First-principles data

CuGaSeTe [No. 9] by DFT-PBEsol → calculated minimum direct energy gap 0.235 eV; vs measured: CuGaSeTe (I-42d): band gap 1.4 eV (film, optical transmittance and reflectance)
TiNb2TaO8 [Pm], +3.6% biaxial strain in the (010) plane, other dimensions held by DFT-PBE (remark: doubtful) → net spin moment 0.00 μB per atom